epsilon-AuSn2: calculated and measured properties

Volume. In the lab it is 23.88 Å³/atom (diffraction) and 23.72 Å³/atom (diffraction). Calculations give 25.46 Å³/atom with MACE-MPA-0 (machine-learned potential), 24.16 Å³/atom with r2SCAN+rVV10, 25 Å³/atom with PET-MAD-S 1.6 (machine-learned potential), 25.46 Å³/atom with PBE, 23.88 Å³/atom with PET-OMAD-S (machine-learned potential), 24 Å³/atom with PBEsol, 25.67 Å³/atom with SevenNet-l3i5 (machine-learned potential) and 24.65 Å³/atom with r2SCAN.

Density. In the lab it is 10.07 g/cm³ (ε, orthorhombic) and 10.168 g/cm³ (296.9 K, specific gravity of alloy at this composition). Calculations give 9.95 g/cm³ with r2SCAN+rVV10, 9.426 g/cm³ with PBE, 10.02 g/cm³ with PBEsol and 9.75 g/cm³ with r2SCAN.

Young's modulus. Experiment gives 103 GPa (nanoindentation). Calculations give 75 GPa with r2SCAN+rVV10 and 66 GPa with r2SCAN.

Formation energy. Measurements give -42.43 kJ/mol, or -0.1466 eV/atom (formation enthalpy, ε, 273 K), -42.61 kJ/mol, or -0.1472 eV/atom (formation enthalpy, solution calorimetry) and -42.5 kJ/mol, or -0.147 eV per atom (formation enthalpy, by solution calorimetry). Calculations give -0.088 eV/atom with r2SCAN, -0.173 eV/atom with PET-OMAD-S (machine-learned potential), -0.134 eV/atom with PET-OMat-S (machine-learned potential), -0.14 eV/atom with PBE, -0.179 eV/atom with PBEsol, -0.107 eV/atom with r2SCAN+rVV10 and -0.134 eV/atom with MACE-MPA-0 (machine-learned potential).

Band gap. Experiment gives 0 eV (a metal, no gap). Calculations give 0.00 eV with BEEF-vdW, 0.00 eV with LDA, 0.00 eV with PBEsol, 0.00 eV with r2SCAN, 0.00 eV with PBE, 0.00 eV with r2SCAN+rVV10 and 0.00 eV with SCAN.